DFT results

With HSE06+D3(BJ), we obtain for trigonal S$_{3}$SeSn$_{3}$Te$_{2}$ [P3m1] a theoretical energy gap of 0.0 eV. With LDA, we obtain for monoclinic MgO$_{4}$Zn$_{3}$ [Cm] a theoretical energy gap of 1.3 eV. In the lab, Mg0.25Zn0.75O (alloy, wurtzite, P63mc) shows a band gap of 3.8 eV (film, 300 K, optical absorption).